PET-MAD-S 1.6 (machine-learned potential) run on R8 silicon, (0001) in-plane biaxial strain of -2% finished: volume = 18 Å³/atom [experiment: unstrained Si (Fd-3m): volume 20.02 Å³/atom (diffraction)]
LDA run on CuGe2SnTe5 (space group No. 156) finished: mean density of states in a window of roughly ±0.2 eV centred on EF = 0.601 states/eV per atom